Compound & Space group & System & Method & Remark & Energy of formation [eV/atom] & experiment \\
\hline
tungsten phosphide & Fm-3m, No. 225 & - & DFT-PBEsol & - & 0.3 & - \\
aluminum niobate & P2$_1$2$_1$2, No. 18 & - & vdW-DF-cx & - & -2.9 & - \\
Ta$_4$InC$_2$As & P-6m2, No. 187 & - & MS-B86bl & - & -0.5 & - \\
Mg$_4$Hg$_2$STe$_5$ & P3m1, No. 156 & - & PET-MAD-S 1.6 (machine-learned potential) & - & -0.7 & - \\
Ce$_2$SnO & P4/nmm, No. 129 & - & DFT-PBEsol & - & -1.7 & - \\
TaMo$_3$S$_2$Se$_4$Te$_2$ & P3m1, No. 156 & - & rev-vdW-DF2 & - & -0.6 & - \\
Ru2PtNiAl4 & P4mm & - & DFT-HSE06 & - & -0.9 & - \\
Ca$_6$Si$_2$NF & Fm-3m, No. 225 & - & DFT-HSE06 & doubtful: it includes the strain energy of another functional's geometry & -1.1 & - \\
La2ScAlSe6 & No. 225 & - & revTPSS & doubtful: it includes the strain energy of another functional's geometry & -1.4 & - \\
Ti$_2$NbTe$_4$ & C2/m, No. 12 & - & DFT-PBEsol & - & -0.6 & - \\
Sc$_6$Se$_5$ & C2/m, No. 12 & - & DFT-PBEsol & - & -1.5 & - \\
Fe$_5$Ir & Cmmm, No. 65 & - & RPA@PBEsol & doubtful: it includes the strain energy of another functional's geometry & -0.1 & - \\
PtAuSn$_6$ & R-3, No. 148 & - & PET-OMAD-S (machine-learned potential) & - & -0.2 & - \\
TiCrP & P-62m, No. 189 & - & DFT-r2SCAN & - & -0.9 & - \\
C$_3$Si$_5$ & Pmm2, No. 25 & - & r2SCAN+rVV10 & doubtful: it includes the strain energy of another functional's geometry & 0.5 & - \\
AgBGeS$_4$ & I-4, No. 82 & - & DFT-PBEsol & - & -0.3 & - \\
NbMo & Pm-3m & - & RPA@PBEsol & doubtful: it includes the strain energy of another functional's geometry & -0.1 & - \\
Mg$_2$PbHg$_4$Se$_7$ & R3m, No. 160 & - & DFT-r2SCAN & - & -0.6 & - \\
Sc$_5$In$_2$N$_7$ & C2/m, No. 12 & ordered, space group C2/m, 38% unlike pairs & r2SCAN+rVV10 & doubtful: it includes the strain energy of another functional's geometry & -1.6 & - \\
Zn3Se2Te & P31m & - & N12 & - & -0.5 & - \\
Ga$_2$Al$_2$NP$_3$ & Cm, No. 8 & - & DFT-PBEsol & - & -0.5 & - \\
Fe$_7$Co$_2$ & P-3m1, No. 164 & - & DFT-r2SCAN & doubtful: it includes the strain energy of another functional's geometry & -0.1 & - \\
Sc$_2$Bi$_2$Sb$_2$Se$_9$ & Cm, No. 8 & - & optB88-vdW & doubtful: it includes the strain energy of another functional's geometry & -0.8 & - \\
Au$_2$In$_4$Sb & I4mm, No. 107 & - & DFT-r2SCAN & - & 0.0 & - \\
Sb$_2$TeSe$_2$ & C2/m, No. 12 & - & rev-vdW-DF2 & - & -0.2 & - \\
1T-manganese ditelluride & - & - & r2SCAN+rVV10 & - & -0.4 & MnTe2 (Pa-3): formation enthalpy -124.7 kJ/mol (powder, 298 K, EMF with liquid electrolyte) \\
Sr$_2$ScAuS$_6$ & Fm-3m, No. 225 & - & DFT-r2SCAN & - & -1.2 & - \\
MnGa$_2$BiO$_8$ & Cmmm, No. 65 & - & DFT-PBEsol & - & -1.4 & - \\
MgCd3Ta2Pd18 & I4mm & - & DFT-PBEsol & - & -0.4 & - \\
La$_2$Rh$_4$FeP$_3$ & P-4m2, No. 115 & - & AM05 & doubtful: it includes the strain energy of another functional's geometry & -1.0 & - \\
MnIr$_2$Sn$_4$ & R-3m, No. 166 & - & vdW-DF-cx & not the ground state & -0.1 & - \\
Mg$_2$N & R-3m, No. 166 & - & r2SCAN+D3(BJ) & - & -0.6 & - \\